Simulation summary

Task: estimate the r2SCAN meta-GGA result for AlHf₆N₄ (P6₃/mmc).
Answer: D_calc 12.37 g/cm3, signed distance to the hull of all other phases (positive above) 20 meV atom⁻¹, E_coh 7.04 eV per atom and total DOS at the Fermi energy 0.16 per eV per atom

Q: What does r2SCAN+rVV10 give for TlHg3Cd3SnAs3Se12 (P1)?
A: The net magnetization is 0.00 μ_B/atom.

Task: estimate the HSE06 hybrid DFT result for BaInH₅ (Pna2₁).
Answer: heat of formation -0.17 eV per atom

Q: What does Boltzmann equation in r2SCAN+U give for Mg3CoO4 (R-3m) (temperature: 300) (remark: without scattering by spins)?
A: The mean phonon thermal conductivity κ_ph at 300 K calculated using r2SCAN with a Hubbard U correction is 20.3 W/(m K), the lowest directional κ_L at 300 K (r2SCAN+U, phonon BTE) is 14.91 W/(m K) and the ratio of κ_ph along the most conductive direction to that along the least conductive (300 K, Boltzmann equation, r²SCAN+U) is 1.54.

Task: estimate the r2SCAN meta-GGA result for Y₃MnNi₈ (R3m).
Answer: heat of formation -0.34 eV per atom

Task: estimate the HSE06 hybrid DFT result for ZnSb₂ (Pna2₁).
Answer: calculated energy gap 1.22 eV

Q: What does Boltzmann equation in PET-MAD, on a structure that the potential relaxed and DFT didn't give for SrPb2TeO6 (R3) (temperature: 300)?
A: The mean relative phonon linewidth at 300 K (BTE, machine-learning potential) is 29.62 %.

Task: estimate the r2SCAN meta-GGA result for Sr₇LaTa₆V₂O₂₄ (R3).
Answer: D_calc 7.48 g/cm3, signed distance to the hull of all other phases (positive above) 40 meV atom⁻¹, E_coh 6.74 eV per atom and total DOS at the Fermi energy 0.11 per eV per atom

Task: estimate the r2SCAN+U result for Mg₆Ni₅O₁₂ (P3₁).
Answer: D_calc 4.83 g/cm3 and signed distance to the hull of all other phases (positive above) 40 meV atom⁻¹

When Al4C3 (R-3m) is measured, the band gap is 2.0 eV (approximate value).
Task: estimate the HSE06 hybrid DFT result for rhombohedral aluminum carbide.
Answer: calculated energy gap 2.16 eV

Q: What does HSE06+D3 give for RhTeI (R3m) (remark: without LO-TO splitting)?
A: The highest optical phonon frequency at Γ is 235 1/cm.

Task: estimate the r2SCAN meta-GGA result for Tl₂In₃Ga₃Te₁₄ (I4̄).
Answer: heat of formation -0.35 eV per atom

Task: estimate the Boltzmann equation in r2SCAN+U, with As's mass set to 50.9 result for Ag₂BiNi₂(AsO₄)₃ (I4₁/acd) (temperature: 300, mass of: As, mass: 50.9) (remark: without scattering by spins).
Answer: Tr(κ_ph)/3 at T = 300 K from the phonon Boltzmann equation at the r2SCAN+U level, with one atomic species assigned a different mass 1.72 W/(m K), largest eigenvalue of the κ_l tensor at 300 K (Peierls–Boltzmann equation, r2SCAN+U, mass of one species rescaled) 1.73 W/(m K), smallest principal value of the lattice thermal conductivity tensor at 300 K from the Boltzmann transport equation with r²SCAN+U and a modified mass for one element 1.70 W/(m K), lattice thermal conductivity anisotropy ratio κ_max/κ_min at 300 K (BTE, r2SCAN+U, one element's mass changed) 1.02, average κ_L without isotope scattering at 300 K (r2SCAN+U BTE, one element's mass changed) 1.72 W/(m K) and lattice thermal conductivity along the a axis at 300 K from the Boltzmann transport equation using r²SCAN+U, with the mass of one element altered 1.73 W/(m K)

Q: What does phonons alone in r2SCAN, at 300 K give for Mg₂BeB₃CN (P3m1) (spin-orbit: if heavy)?
A: The intrinsic (phonon-limited) resistivity ρ at 300 K is 38.21 μΩ-cm and the r2SCAN electron mean free path at 300 K, including any spin-orbit correction is 8.7 nm.

As measured, VO2 (P21/c) has a volume of 9.84 Å³/atom (diffraction).
Q: What does SCAN give for vanadium dioxide (P2₁/c)?
A: The cell volume per atom is 10.9 Å³/atom.

Task: estimate the HSE06 hybrid DFT result for LuNbO₃ (Pnma).
Answer: calculated smallest direct gap 1.51 eV and calculated E_g (with SOC) 1.37 eV

Task: estimate the r2SCAN meta-GGA result for Li₂MgHf₆Zr₃N₁₂ (P3̄m1).
Answer: optical transmission window width above the lowest-energy plasmon 0.32 eV, hyperbolic bandwidth 0.00 eV, chroma 26, CIELAB L* 37, color coordinate a* 24 and b* -10

Task: estimate the r2SCAN meta-GGA result for TlAg₂RhO₄ (P3̄1m) (temperature: 300, grain: 50).
Answer: κ_L,c(300 K) from DFT (r2SCAN) + phonon BTE 4.24 W/(m K) and r2SCAN lattice thermal conductivity for 50 nm grains normalized to the bulk value at 300 K 56 %

Q: What does Boltzmann equation in PET-MAD, on a structure that the potential relaxed and DFT didn't give for potassium pentavanadate (P31m) (temperature: 300)?
A: The mean relative phonon linewidth at 300 K (BTE, machine-learning potential) is 11.15 %.

Task: estimate the r2SCAN+rVV10 result for GaSi₂Se (P3̄m1).
Answer: cell volume per atom 22.4 Å³/atom

Q: What does r2SCAN+U give for Cs₅NiO₄ (P2₁/c)?
A: The cell volume per atom is 29.2 Å³/atom.

Task: estimate the r2SCAN meta-GGA result for Ca₃BC₁₇ (Amm2).
Answer: heat of formation -0.10 eV per atom

Q: What does r2SCAN+rVV10 give for silicon phosphide (R3̄c)?
A: The net magnetization is 0.00 μ_B/atom.

Q: What does HSE06 hybrid DFT give for MgZn2N2 (I-4m2)?
A: The calculated smallest direct gap is 2.56 eV, the D_calc is 3.90 g/cm3 and the signed distance to the hull of all other phases (positive above) is 19 meV atom⁻¹.